{"compound": "Hf3GeSe6S2", "system": "two-dimensional (2D) nanosheet", "method": "hybrid DFT (HSE06)", "calculated band gap [eV]": 0.00}
{"compound": "ordered PtSSe0.5Te0.5", "space_group": "P3m1", "system": "two-dimensional (2D) nanosheet, 1-layer slab", "method": "DFT-PBE", "calculated band gap [eV]": 0.44}
{"compound": "TiTaRu2", "space_group": "P4/mmm", "system": "(110)-oriented surface, 8.8 Å thick film", "method": "DFT-PBE", "calculated band gap [eV]": 0.00}
{"compound": "Pb3CdSeSTe2", "space_group": "P1", "method": "HSE06@PBE", "calculated band gap [eV]": 0.91}
{"compound": "ordered In0.5Ga0.5Se", "space_group": "P-3m1", "system": "two-dimensional (2D) nanosheet, 2 ML", "method": "HSE03", "calculated band gap [eV]": 1.76}
{"compound": "Zr2AlN", "space_group": "P63/mmc", "system": "(10-10) surface, 8.5 Å film", "method": "DFT-PBE", "calculated band gap [eV]": 0.00}
{"compound": "beta-Si3N4", "space_group": "P63/m", "method": "hybrid DFT (HSE06)", "calculated band gap [eV]": 5.74, "measured": "Si3N4 (Fd-3m): band gap = 4.85 eV (powder, soft X-ray emission and absorption)"}
{"compound": "Ge2SiC3", "space_group": "Cm", "system": "(010)-oriented surface, 4.8 Å thick film", "method": "hybrid DFT (HSE06)", "calculated band gap [eV]": 0.00}
{"compound": "ordered AlGaP0.5Sb0.5Bi", "space_group": "C2", "method": "PBEsol+D3", "remark": "doubtful: so small a gap may close between the k-points", "calculated band gap [eV]": 0.06}
{"compound": "α-cristobalite germanium dioxide", "system": "(001)-oriented surface, 7.2 Å thick film", "method": "DFT-PBEsol", "calculated band gap [eV]": 2.20, "measured": "bulk GeO2 (amorphous): optical gap = 5.6 eV (absorption edge, fused glass)"}
{"compound": "sodium bismuth sulfide (NaBiS2)", "space_group": "R-3m", "method": "hybrid DFT (HSE06)", "calculated band gap [eV]": 2.14, "measured": "NaBiS2 (alloy, Fm-3m): band gap = 1.4 eV (nanostructure, optical absorption)"}
{"compound": "Al5Cu4Ni", "space_group": "C2/m", "method": "DFT-PBE", "calculated band gap [eV]": 0.00}
{"compound": "CuPt-ordered GaAlAs2", "space_group": "R3m", "system": "(11-20) surface, 6.1 Å film", "method": "DFT-PBE", "calculated band gap [eV]": 0.36}
{"compound": "ordered In0.5Ga0.5As0.5P0.5", "space_group": "P3m1", "system": "(11-20)-oriented surface, 4.1 Å thick film", "method": "PBE0@PBE", "calculated band gap [eV]": 3.27}
{"compound": "ordered Mg0.5Zn0.5Br2", "space_group": "C2/m", "system": "two-dimensional (2D) nanosheet, 2 ML", "method": "PBE+D3(BJ)", "calculated band gap [eV]": 3.46}
{"compound": "B2 rubidium bromide", "system": "(110)-oriented surface, 8.6 Å thick film", "method": "PBE+D4", "calculated band gap [eV]": 3.58, "measured": "bulk RbBr (Fm-3m): band gap = 7.7 eV (single crystal)"}
{"compound": "ordered CdS0.75Se0.25", "space_group": "P3m1", "system": "(11-20)-oriented surface, 6.4 Å thick film", "method": "DFT-PBE", "calculated band gap [eV]": 1.90}
{"compound": "zinc germanium nitride (ZnGeN2)", "space_group": "R3m", "method": "HSE06+D3(BJ)", "calculated band gap [eV]": 0.27, "measured": "ZnGeN2 (orthorhombic, Pna21): band gap = 3.3 eV"}
{"compound": "Li2NbBiO6", "space_group": "R-3", "method": "HSE06@PBE", "calculated band gap [eV]": 2.94}
{"compound": "KSbS2", "space_group": "C2/c", "system": "(001)-oriented surface, 11.9 Å thick film", "method": "HSE06@PBE", "calculated band gap [eV]": 2.17, "measured": "bulk KSbS2 (C2/c): band gap = 1.67 eV (polycrystal, 300 K, database entry flagged as not calculated)"}
{"compound": "Hf2TiS6", "space_group": "C2/m", "system": "two-dimensional (2D) nanosheet, 1-layer slab", "method": "rev-vdW-DF2", "calculated band gap [eV]": 0.56}
{"compound": "cesium (Cs)", "space_group": "Fm-3m", "system": "(110)-oriented surface, 8.1 Å thick film", "method": "PBE+D3(BJ)", "calculated band gap [eV]": 0.00, "measured": "bulk Cs (bcc, Im-3m): band gap = 0 eV (a metal, no gap)"}
{"compound": "Bi4S3Se3", "system": "sheet", "method": "DFT (LDA)", "calculated band gap [eV]": 0.96}
{"compound": "w-aluminum nitride", "system": "(10-10)-oriented surface, 10.8 Å thick film", "method": "HSE06@PBE", "calculated band gap [eV]": 3.94, "measured": "bulk AlN (wurtzite, P63mc): band gap = 6.2 eV (300 K, direct)"}
{"compound": "FeCoSi4", "space_group": "C2/m", "system": "(100)-oriented surface, 12.3 Å thick film", "method": "DFT (r2SCAN)", "remark": "doubtful", "calculated band gap [eV]": 0.00}
{"compound": "HfSSe", "space_group": "Cm", "system": "two-dimensional (2D) nanosheet, 1-layer slab", "method": "HSE06@PBE", "calculated band gap [eV]": 1.60}
{"compound": "ordered Sn0.375Si0.625", "space_group": "I-42m", "method": "LAK", "calculated band gap [eV]": 0.00}
{"compound": "CsCNS", "system": "film, in (100) orientation,, thickness ≈ 8 Å, Te substituted for the outermost S", "method": "HSE06@PBE", "calculated band gap [eV]": 4.34}
{"compound": "TiTaSi4", "space_group": "C2/m", "method": "LAK", "calculated band gap [eV]": 0.00}
{"compound": "Mg2ZnCl6", "space_group": "C2/m", "system": "two-dimensional (2D) nanosheet, 2 ML", "method": "HSE06@PBE", "calculated band gap [eV]": 6.37}
{"compound": "B3 zinc oxide", "system": "(110)-oriented surface, 4.9 Å thick film", "method": "DFT-PBE", "calculated band gap [eV]": 1.52, "measured": "bulk ZnO (zinc blende, F-43m): band gap = 3.27 eV"}
{"compound": "ordered Mg0.5Zn0.5O", "space_group": "P4/mmm", "system": "(110)-oriented surface, 6.4 Å thick film", "method": "DFT-PBEsol", "calculated band gap [eV]": 1.21, "measured": "Mg0.5Zn0.5O (alloy): band gap = 4.5 eV (film)"}